| crystal | symmetry | case | theory | remark | result | expt. |
|---|---|---|---|---|---|---|
| ordered BiIn0.5Ga0.5O3 | P-6m2 | P = 6 GPa | PBEsol | - | lattice constant a 3.627 Å; lattice constant c 12.13 Å; density 8.390 g/cm³; mean distance to the nearest neighbour 2.067 Å; shortest distance from O to its first shell of neighbours 1.839 Å; longest distance from O to its first shell of neighbours 2.356 Å | - |
| CuCo7 | P4/mmm | -1% biaxial strain in the (001) plane | PBE | - | lattice constant a 2.467 Å; lattice constant c 14.36 Å; density 9.044 g/cm³; mean distance to the nearest neighbour 2.465 Å; shortest distance from Co to its first shell of neighbours 2.464 Å; longest distance from Co to its first shell of neighbours 2.572 Å | - |
| CLi4S6Si | C2 | - | PBEsol | - | lattice constant a 11.80 Å; lattice constant b 6.573 Å; lattice constant c 7.087 Å; density 1.941 g/cm³; mean distance to the nearest neighbour 2.077 Å; β of the conventional cell 126.0 ° | - |
| β-trisilicon tetranitride | - | P = 8 GPa | PBEsol | - | lattice constant a 7.545 Å; lattice constant c 2.884 Å; density 3.277 g/cm³; mean distance to the nearest neighbour 1.719 Å; shortest distance from Si to its first shell of neighbours 1.717 Å; longest distance from Si to its first shell of neighbours 1.725 Å | Si3N4 (P63/m) at ambient pressure: density = 3.2 g/cm³ (ceramic, hot-pressed, >95% Si3N4); Si3N4 (β, P63/m) at ambient pressure: a = 7.608, c = 2.911 Å |
| TaSi3C4 | Cm | - | PBE | - | lattice constant a 9.743 Å; lattice constant b 2.591 Å; lattice constant c 7.167 Å; density 6.016 g/cm³; mean distance to the nearest neighbour 1.792 Å; β of the conventional cell 107.1 ° | - |
| CNNb2 | P-3m1 | biaxially strained by -1% in the (0001) plane | PBEsol | - | lattice constant a 2.983 Å; lattice constant c 5.461 Å; density 8.359 g/cm³; mean distance to the nearest neighbour 2.190 Å; shortest distance from N to its first shell of neighbours 2.214 Å; longest distance from N to its first shell of neighbours 2.214 Å | - |
| FeMn2O6V | P-1 | - | PBE+U | - | lattice constant a 5.207 Å; lattice constant b 5.374 Å; lattice constant c 7.477 Å | - |
| GeTe4Zr | Cmc21 | uniaxially strained by -1.2% along [001] | r²SCAN+D3(BJ) | - | lattice constant a 4.010 Å; lattice constant b 16.25 Å; lattice constant c 10.93 Å; density 6.291 g/cm³; mean distance to the nearest neighbour 2.729 Å; shortest distance from Ge to its first shell of neighbours 2.681 Å | GeTe4Zr (orthorhombic layered, Cmc21): a = 3.986, b = 15.95, c = 11.021 Å (single crystal XRD, on the paper's own axes) |
| InO7ScSi2 | C2 | biaxially strained by +2% in the (010) plane | PBEsol | - | lattice constant a 6.702 Å; lattice constant b 8.399 Å; lattice constant c 4.811 Å; density 4.122 g/cm³; mean distance to the nearest neighbour 1.727 Å; shortest distance from Si to its first shell of neighbours 1.633 Å | - |
| Ga3As2Sb | P2/m | - | r2SCAN | - | lattice constant a 6.662 Å; lattice constant b 3.868 Å; lattice constant c 9.567 Å; density 6.476 g/cm³; mean distance to the nearest neighbour 2.682 Å; β of the conventional cell 90.22 ° | - |
| Na4O9P2Ti | Cmme | uniaxially strained by +1% along [001] | PBEsol | - | lattice constant a 7.005 Å; lattice constant b 15.51 Å; lattice constant c 7.683 Å; density 2.751 g/cm³; mean distance to the nearest neighbour 1.779 Å; shortest distance from P to its first shell of neighbours 1.526 Å | - |
| Ge2Ir5Pb2Pd3 | Pmm2 | P = 4.5 GPa | PBE | - | lattice constant a 4.438 Å; lattice constant b 5.601 Å; lattice constant c 7.817 Å; density 15.72 g/cm³; mean distance to the nearest neighbour 2.543 Å; mean distance from the Ir site to its first shell of neighbours 2.819 Å | - |
| Co3NiSi8 | R-3m | -2% biaxial strain in the (10-10) plane | PBE | - | lattice constant a 3.828 Å; lattice constant c 36.51 Å; density 5.046 g/cm³; mean distance to the nearest neighbour 2.279 Å; shortest distance from Co to its first shell of neighbours 2.252 Å; longest distance from Co to its first shell of neighbours 2.338 Å | - |
| As2GeS2Te2 | Cm | P = 4 GPa | r2SCAN | - | lattice constant a 12.73 Å; lattice constant b 5.443 Å; lattice constant c 11.05 Å; density 5.297 g/cm³; mean distance to the nearest neighbour 2.413 Å | - |
| HfWTi2O8 | Pmm2 | +1.5% biaxial strain in the (001) plane | PBEsol | - | lattice constant a 4.020 Å; lattice constant b 6.476 Å; lattice constant c 8.011 Å; density 4.666 g/cm³; mean distance to the nearest neighbour 1.881 Å; shortest distance from Ti to its first shell of neighbours 1.787 Å | - |
| Na4PtRuSb4 | C2/m | uniaxially strained by +2.25% along [010] | r2SCAN | - | lattice constant a 13.99 Å; lattice constant b 6.391 Å; lattice constant c 5.722 Å; density 5.689 g/cm³; mean distance to the nearest neighbour 2.835 Å; shortest distance from Ru to its first shell of neighbours 2.640 Å | - |
| Pt3S2Se4 | P-3m1 | uniaxially strained by -0.75% along [11-20] | PBE+D3(BJ) | - | lattice constant a 3.705 Å; lattice constant c 14.39 Å; density 9.416 g/cm³; mean distance to the nearest neighbour 2.472 Å; shortest distance from Pt to its first shell of neighbours 2.431 Å; longest distance from Pt to its first shell of neighbours 2.513 Å | - |
| GdGePt | Pnma | - | PBE+U | - | lattice constant a 7.144 Å; lattice constant b 4.411 Å; lattice constant c 7.686 Å | - |
| AlGaO3 | Cm | biaxially strained by +0.8% in the (001) plane | PBE | - | lattice constant a 12.28 Å; lattice constant b 3.035 Å; lattice constant c 5.771 Å; density 4.603 g/cm³; mean distance to the nearest neighbour 1.847 Å; shortest distance from Ga to its first shell of neighbours 1.839 Å | - |
| CrSb2 (chromium diantimonide) | Pnn2 | - | PBEsol | - | lattice constant a 5.937 Å; lattice constant b 6.790 Å; lattice constant c 3.245 Å; density 7.503 g/cm³; mean distance to the nearest neighbour 2.649 Å | CrSb2 (loellingite, Pnnm): density = 7.24 g/cm³ |
| Mg2Mn9Tm | P63/mmc | - | PBE | - | lattice constant a 5.055 Å; lattice constant c 15.49 Å | - |
| Hf4AlN3 | P63/mmc | - | PBEsol | - | lattice constant a 3.165 Å; lattice constant c 24.59 Å; density 12.19 g/cm³; mean distance to the nearest neighbour 2.313 Å | - |
| ordered In0.4Ga0.4Al0.2As | R3m | uniaxially strained by +1% along [1-100] | PBE | - | lattice constant a 4.215 Å; lattice constant c 51.33 Å; density 4.894 g/cm³; mean distance to the nearest neighbour 2.524 Å; shortest distance from As to its first shell of neighbours 2.471 Å; longest distance from As to its first shell of neighbours 2.673 Å | - |
| CoGeSi2Sr2 | Fmmm | - | PBE | - | lattice constant a 8.242 Å; lattice constant b 9.453 Å; lattice constant c 14.28 Å | - |
| Hf2ZrSe6 | P-3m1 | - | PBE+D3(BJ) | - | lattice constant a 3.725 Å; lattice constant c 18.20 Å; density 7.000 g/cm³; mean distance to the nearest neighbour 2.675 Å | - |
| ordered CuIn0.5Al0.5O2 | P-3m1 | P = 1.5 GPa | PBE | - | lattice constant a 3.095 Å; lattice constant c 11.65 Å; density 5.718 g/cm³; mean distance to the nearest neighbour 1.915 Å; shortest distance from O to its first shell of neighbours 1.858 Å; longest distance from O to its first shell of neighbours 2.004 Å | - |
| Co5MnNi4 | P3m1 | uniaxially strained by +1.5% along [1-100] | PBEsol | - | lattice constant a 2.475 Å; lattice constant c 19.80 Å; density 9.334 g/cm³; mean distance to the nearest neighbour 2.420 Å; shortest distance from Co to its first shell of neighbours 2.370 Å; longest distance from Co to its first shell of neighbours 2.475 Å | - |
| AuCs2F4 | I4/mmm | biaxially strained by +2.4% in the (001) plane | PBEsol | - | lattice constant a 4.798 Å; lattice constant c 13.59 Å; density 5.721 g/cm³; mean distance to the nearest neighbour 2.389 Å; shortest distance from Au to its first shell of neighbours 2.040 Å; longest distance from Au to its first shell of neighbours 2.399 Å | - |
| bulk Janus 3R-MoSSe | - | - | r²SCAN+D3(BJ) | doubtful | lattice constant a 3.237 Å; lattice constant c 18.94 Å | - |
| Ge9SiSn2 | Cm | uniaxially strained by -0.75% along [001] | LDA | - | lattice constant a 7.036 Å; lattice constant b 12.23 Å; lattice constant c 6.981 Å; density 5.382 g/cm³; mean distance to the nearest neighbour 2.436 Å; shortest distance from Sn to its first shell of neighbours 2.575 Å | - |
| alpha-quartz silicon(IV) oxide | - | - | PBEsol | - | lattice constant a 4.958 Å; lattice constant c 5.452 Å; density 2.579 g/cm³; mean distance to the nearest neighbour 1.621 Å | a = 4.913, c = 5.405 Å (α-quartz), density = 2.65 g/cm³ (β-quartz (low-temperature form, trigonal), 293 K) |
| 2H-SSeW | - | biaxially strained by -1% in the (0001) plane | PBE+D3(BJ) | - | lattice constant a 3.183 Å; lattice constant c 12.48 Å; density 8.942 g/cm³; mean distance to the nearest neighbour 2.445 Å; shortest distance from S to its first shell of neighbours 2.405 Å; longest distance from S to its first shell of neighbours 2.405 Å | - |